tetragonal ordered CaMgSn₀.₇₅Ge₀.₂₅ (I4mm, tetragonal); LDA; volume 25 Å³ per atom
orthorhombic CuAl (Pmma, orthorhombic); EAM (force field) (remark: doubtful: it relaxed to a cell whose proportions differ from the given one's by over 8%); volume 15 Å³ per atom [experiment: CuAl (C2/m): volume = 14.03 Å³/atom (diffraction)]